- GaP (P4$_2$/mnm, #136): r²SCAN volume 21.4 Å³/atom [measured: GaP (F-43m): volume 20.24 Å³/atom (diffraction)]
- Sc$_4$AuAl$_{12}$ (Im$\bar{3}$m, #229): r²SCAN volume 17.5 Å³/atom